Task: estimate the HSE06 result for Sc2Pt2In [P4/mbm].
Answer: average DOS within approximately ±0.4 eV of the Fermi level 0.483 states/eV per atom

Q: What does r2SCAN+rVV10 give for a Sc_Hf center (next to 6 Au and 4 Rh) in tetragonal intermetallic Hf₂RhAu₃ [P4mm] (1 out of 8)?
A: The average DOS within approximately ±0.4 eV of the Fermi level is 0.403 states/eV per atom.

Task: estimate the vdW-DF-cx result for tetragonal dicobalt boride (Co₂B) [I4/mcm].
Answer: average DOS within approximately ±0.4 eV of the Fermi level 1.087 states/eV per atom, spin polarization P close to the Fermi level -47.74 % and largest single-site spin moment (m_max) 0.916 μ_B
Experimentally, it has an ordered moment of 0.76 μB (tetragonal I4/mcm, for Co, magnetization).

Task: estimate the BLYP result for hexagonal zirconium gallium antimonide (Zr₁₀Ga₃Sb₃) [P-62m].
Answer: average DOS within approximately ±0.4 eV of the Fermi level 0.657 states/eV per atom

Q: What does r2SCAN give for a neutral Ru vacancy (site 1 of 3) in Ru3IrCu2Al6 [P4mm] (48-atom cell)?
A: The average DOS within approximately ±0.4 eV of the Fermi level is 0.368 states/eV per atom.

Task: estimate the HSE06 result for a Cl_F center in rhombohedral platinum silver fluoride (PtAgF₆) [R-3] (1 out of 24).
Answer: average DOS within approximately ±0.4 eV of the Fermi level 0.457 states/eV per atom

Q: What does r2SCAN give for a neutral V_Se center in a sheet of Ta₂MoS₅Se (supercell size: 36 atoms)?
A: The average DOS within approximately ±0.4 eV of the Fermi level is 0.432 states/eV per atom.

Q: What does PBEsol give for an Al_Sn center (site 2 of 3) in triclinic Sn₃SbBi₃ [P-1] (16.7% Al doping)?
A: The average DOS within approximately ±0.4 eV of the Fermi level is 0.530 states/eV per atom.

Task: estimate the PBEsol result for a neutral Co_Ti center in tetragonal Ti₂CrCoPt₂Al₂ [P-4m2] (supercell size: 32 atoms).
Answer: average DOS within approximately ±0.4 eV of the Fermi level 0.685 states/eV per atom, spin polarization P close to the Fermi level -0.08 %, total spin moment per cell 5.062 μ_B and largest single-site spin moment (m_max) 1.234 μ_B

Task: estimate the HSE06 result for a B_C center in hexagonal Mo₅Ge₃C [P6₃/mcm] (1 out of 4).
Answer: average DOS within approximately ±0.4 eV of the Fermi level 0.508 states/eV per atom

Task: estimate the AM05 result for an Ir_Co center in cubic Laves phase TiCo₂ (1 out of 16).
Answer: average DOS within approximately ±0.4 eV of the Fermi level 1.429 states/eV per atom

Task: estimate the HSE03 result for tetragonal Ta₄NbW₁₁Ge₄Si₂₈ [I4mm].
Answer: average DOS within approximately ±0.4 eV of the Fermi level 0.202 states/eV per atom

Q: What does vdW-DF-C09 give for a Ta_Ti center in orthorhombic intermetallic Ti₂Co₃Al [Cmmm] (1 out of 8)?
A: The average DOS within approximately ±0.4 eV of the Fermi level is 0.911 states/eV per atom, the spin polarization P close to the Fermi level is 8.66 %, the total spin moment per cell is 6.382 μ_B and the largest single-site spin moment (m_max) is 0.601 μ_B.

Q: What does HISS give for a neutral V_Al center in trigonal intermetallic Sc₃CoAl₃Sn₂ [P31m] (supercell size: 27 atoms)?
A: The average DOS within approximately ±0.4 eV of the Fermi level is 0.261 states/eV per atom.

Task: estimate the PBEsol result for a neutral V_Ta center in cubic intermetallic TaIr₇ [Fm-3m] (supercell size: 32 atoms).
Answer: average DOS within approximately ±0.4 eV of the Fermi level 0.806 states/eV per atom

Q: What does r2SCAN+SOC give for an Ag_Au center in orthorhombic intermetallic AuCu₄Sn₃ [Pmm2] (1 out of 4)?
A: The average DOS within approximately ±0.4 eV of the Fermi level is 0.385 states/eV per atom.

Task: estimate the vdW-DF2 result for a neutral Nᵢ center in trigonal barium scandium titanium oxide (Ba₃ScTi₂O₉) [P-3m1] (supercell size: 30 atoms).
Answer: average DOS within approximately ±0.4 eV of the Fermi level 0.007 states/eV per atom, total spin moment per cell 1 μ_B and largest single-site spin moment (m_max) 0.536 μ_B

Q: What does mBEEF give for an Al_Fe center in L12 FePd₃ [Pm-3m] (25% Al doping)?
A: The average DOS within approximately ±0.4 eV of the Fermi level is 0.678 states/eV per atom, the spin polarization P close to the Fermi level is -32.17 %, the total spin moment per cell is 13.68 μ_B and the largest single-site spin moment (m_max) is 3.504 μ_B.

Task: estimate the OFR2 result for cubic intermetallic V₂MoIr [Fm-3m].
Answer: average DOS within approximately ±0.4 eV of the Fermi level 1.141 states/eV per atom

Task: estimate the PBEsol result for a neutral V_Pd center (site 2 of 4) in tetragonal intermetallic CaMg₂Pd₉ [P4/mmm] (supercell size: 24 atoms).
Answer: average DOS within approximately ±0.4 eV of the Fermi level 0.774 states/eV per atom

Q: What does optB88-vdW give for Bi substituting for Al (site 4 of 7) in MoAl4 [Cm] (1 in 24)?
A: The average DOS within approximately ±0.4 eV of the Fermi level is 0.210 states/eV per atom.

Q: What does MVS give for monoclinic intermetallic Sc₂AgGa₂ [C2/m]?
A: The average DOS within approximately ±0.4 eV of the Fermi level is 0.545 states/eV per atom.

Task: estimate the HSE06 result for a neutral V_Ca center (3-fold site) in tetragonal Ca₅SbP₂ [I4/mcm] (supercell size: 32 atoms).
Answer: average DOS within approximately ±0.4 eV of the Fermi level 0.192 states/eV per atom

Task: estimate the HSE06 result for a W_Nb center (site 2 of 2) in a sheet of niobium molybdenum selenide (Nb₂Mo₃Se₁₀) (1 out of 4).
Answer: average DOS within approximately ±0.4 eV of the Fermi level 0.166 states/eV per atom